Computed values

c-Zr3N4 [I-43d] by HSE06+D3 → heat of formation -1.80 eV per atom
magnesium thiogallate [C2/c] by PBE0 → heat of formation -1.05 eV per atom
rutile manganese difluoride [P42/mnm] by vdW-DF3-opt2 → heat of formation -2.43 eV per atom; vs lab value: formation enthalpy = -189 kcal/mol (298 K)
filled skutterudite Fe4PrP12 by vdW-DF3-opt2 → heat of formation -0.68 eV per atom
CsCl-type AgSc by PET-OMat (a learned potential that was trained on PBE), at its own relaxed structure and not DFT's → heat of formation -0.28 eV per atom; vs lab value: formation enthalpy = -52.5 kJ/mol
tricobalt tetraoxide [Fd-3m] by revPBE → heat of formation -0.88 eV per atom; vs lab value: formation enthalpy = -892 kJ/mol, or -1.32 eV/atom (cubic)
LiCa3OsO6 [R-3c] by MS2 → heat of formation -2.33 eV per atom
HgBaSe2 [Pmc21] by r2SCAN+rVV10, corrected for spin-orbit coupling → heat of formation -1.37 eV per atom
SnSr2S3F2 [Pnma] by PBE0 → heat of formation -2.32 eV per atom
Pd2EuSi2 [I4/mmm] by rVV10 → heat of formation -0.77 eV per atom
B19 PtTi [Pmma], r2SCAN-optimized structure by RPA (remark: from hcp Ti) → heat of formation -0.96 eV per atom
cubic CsPbCl3 [Pm-3m] by DFT-r2SCAN → heat of formation -1.77 eV per atom
InKSe2 [C2/c] by BEEF-vdW → heat of formation -0.94 eV per atom
cadmium metasilicate [P21/c] by DFT-HSE06 → heat of formation -2.23 eV per atom; vs lab value: formation enthalpy = -1189 kJ/mol, or -2.465 eV/atom (monoclinic, 298 K)
In3Ce [Pm-3m] by optB88-vdW → heat of formation -0.42 eV per atom; vs lab value: formation enthalpy = -47.88 kcal/mol (AuCu3 type, 298 K, DTA)
cubic BaF2 [Fm-3m] by vdW-DF3-opt2 → heat of formation -4.06 eV per atom; vs lab value: formation enthalpy = -286.9 kcal/mol (single crystal, 298 K)
calcium metatantalate [Pnma] by HSE06+D3 → heat of formation -3.13 eV per atom
C15 Pt2Nd by optB88-vdW → heat of formation -1.09 eV per atom; vs lab value: formation enthalpy = -293.8 kJ/mol (powder, direct synthesis calorimetry)
rock-salt ThN [Fm-3m] by vdW-DF2 → heat of formation -1.61 eV per atom; vs lab value: formation enthalpy = -389 kJ/mol, or -2.02 eV/atom (NaCl type)
K2AgVS4 [Fddd] by SCAN → heat of formation -1.12 eV per atom
vacancy-ordered double perovskite Rb2SnBr6 [Fm-3m] by MS2 → heat of formation -1.28 eV per atom
trisodium hexafluoroaluminate [P21/c] by DFT-r2SCAN → heat of formation -3.40 eV per atom; vs lab value: formation enthalpy = -3309.5 kJ/mol, or -3.4301 eV/atom (cryolite, 298 K)
Na2Be4B4O11 [P1] by HSEsol → heat of formation -2.66 eV per atom
Cr5B3 [I4/mcm] by optB86b-vdW → heat of formation -0.43 eV per atom; vs lab value: formation enthalpy = -248.9 kJ/mol, or -0.3225 eV/atom (tetragonal, 298 K)